r2SCAN+rVV10 run on BaSiSe₃ (C2/m) finished: distance to the next valence band = 0.05 eV
r²SCAN run on ZnCuPdMg₃Y₃ (P-6) finished: permittivity at 633 nm (ε1) = -8.6, permittivity at 633 nm (ε2) = 18
r2SCAN+rVV10 run on NpLa₂Rb₂S₆ (C2/m) finished: energy of formation = -2.08 eV per atom
r²SCAN run on CoScAs₂ (P4/nmm) finished: reflectance (450 nm) = 50 %, reflectance (550 nm) = 56 %, reflectance (633 nm) = 60 %, reflectance (650 nm) = 60 %
r2SCAN+rVV10 run on Gd3CBr5 (P-1) finished: energy above hull = 0.0 meV/atom, cohesive energy = 4.90 eV/atom, density = 5.78 g/cm³
r²SCAN run on Sc₅CS₄ (I4/mmm) finished: field gradient Vzz (C) = -2.05 ×10²¹ V/m², field gradient's asymmetry (C) = 0.00
r2SCAN+rVV10 run on SnHfS₄ (C2/m) finished: bulk over shear modulus = 1.61, longitudinal sound speed = 3.56 km/s, transverse sound speed = 2.07 km/s, mean sound speed = 2.30 km/s, Debye temperature = 241 K, minimum lattice thermal conductivity = 0.53 W/(m K)
r²SCAN run on Rh₆WSc (P4/mmm) finished: absorption of a small sphere in water (400 to 700 nm) = 8.0 μm²/μm³, absorption of a small sphere in water (700 to 1350 nm) = 2.8 μm²/μm³
HSE run on Nb₄Na₂O₁₁ (Cc) finished: computed least direct gap = 4.44 eV, computed band gap with spin-orbit coupling = 4.25 eV [experimental value: Nb4Na2O11 (C2/c): band gap = 3.6 eV (powder)]
r²SCAN run on Ag₂Y₅ (C2/c) finished: elastic constant (C46) = 1.9 GPa
r²SCAN run on InNi₃La₂Si₄ (P-4m2) finished: shear modulus = 63.5 GPa, Young's modulus = 162 GPa, Poisson ratio = 0.27, density = 6.51 g/cm³, hydrostatic bulk modulus = 118 GPa, universal anisotropy index = 0.13
r2SCAN+U run on Co₂MgAgF₈ (Amm2) finished: computed least direct gap = 0.56 eV